Relaxed structures from a DFT study of interstitial Ag in MoSi2 (P6222)

They can include metastable forms and reference structures, such as a clean host or a free molecule. Learned potentials proposed many of the starting structures, and made any amorphous part.

A periodic cell (1 Ag, 24 Mo and 48 Si atoms, charge -1), relaxed in r2SCAN with forces of up to 0.13 eV/Å left:
73
Lattice="0 -7.9397 -6.5772 0 -7.9397 6.5772 -9.1679 0 -6.5772" pbc="T T T"
Ag -9.152 -7.846 -12.122
Si -7.644 -8.568 -10.664
Si -7.94 -4.596 -8.752
Mo -7.995 -9.961 -8.73
Si -5.675 -8.573 -8.75
Si -8.034 -7.234 -8.705
Mo -5.676 -5.93 -8.731
Si -8.997 -14.088 -6.985
Mo -2.373 -7.993 -6.661
Si -6.808 -13.149 -6.56
Mo -4.565 -11.887 -6.561
Si -4.593 -9.242 -6.597
Mo -6.858 -7.934 -6.572
Si -9.146 -6.654 -6.555
Si -4.553 -6.645 -6.592
Si -6.843 -5.249 -6.57
Mo -9.154 -3.995 -6.578
Si -6.853 -2.615 -6.576
Si -6.82 -10.594 -6.55
Si -9.147 -9.217 -6.534
Mo -9.057 -11.791 -6.404
Si -5.65 -15.15 -4.404
Mo -5.69 -9.899 -4.376
Si -8.006 -8.591 -4.4
Si -3.496 -8.645 -4.404
Si -5.702 -7.265 -4.395
Mo -7.994 -5.948 -4.418
Mo -3.437 -5.948 -4.387
Si -1.116 -4.657 -4.373
Si -5.759 -4.593 -4.384
Si -8.009 -3.284 -4.399
Si -3.376 -3.333 -4.39
Mo -5.7 -1.982 -4.393
Mo -7.895 -13.827 -4.281
Si -5.699 -12.54 -4.348
Si -3.414 -11.263 -4.344
Si -7.933 -11.244 -4.343
Mo -1.201 -9.96 -4.336
Si -1.512 -7.313 -4.051
Mo -1.157 -13.976 -2.387
Si -8.04 -7.312 -2.265
Si -3.481 -15.239 -2.228
Si -3.388 -12.581 -2.179
Si -1.152 -11.31 -2.159
Si -5.708 -11.242 -2.162
Mo -7.978 -9.942 -2.235
Mo -3.435 -9.941 -2.161
Si -5.662 -8.568 -2.202
Si -3.466 -7.295 -2.163
Mo -5.681 -5.915 -2.229
Si -8.021 -4.612 -2.202
Si -3.433 -4.606 -2.189
Si -5.732 -3.323 -2.183
Si -1.192 -3.336 -2.229
Mo -3.478 -2.016 -2.227
Si -1.102 -8.672 -2.115
Mo -1.149 -5.926 -2.128
Si -0.215 -1.64 -0.314
Mo -6.76 -7.866 -0.089
Si -2.231 -13.235 -0.019
Mo -4.548 -11.901 0.03
Si -2.25 -10.626 0.017
Si -4.568 -9.218 -0.011
Mo -2.273 -7.944 -0.002
Si -4.561 -6.62 -0.024
Si -2.303 -5.258 0.006
Si -2.363 -2.693 0.002
Si -1.137 -7.317 2.138
Mo -3.466 -5.94 2.15
Mo -1.161 -9.907 2.21
Si -3.44 -8.59 2.179
Si -1.181 -4.604 2.173
Si -1.142 -8.564 4.302

The host's own cell (MoSi2), relaxed in HSE06 with the lattice held:
{"group": "P6_222", "cell": {"a": 4.584, "c": 6.577}, "sites": [["Mo", "3c", 0, 0.5, "2/3"], ["Si", "6i", 0.1639, 0.3277, 0]]}

The host's own cell (MoSi2), relaxed in DD-RSH-CAM with the lattice held:
{"group": "P6_222", "cell": {"a": 4.584, "c": 6.577}, "sites": [["Mo", "3c", 0, 0.5, "2/3"], ["Si", "6i", 0.164, 0.3281, 0]]}
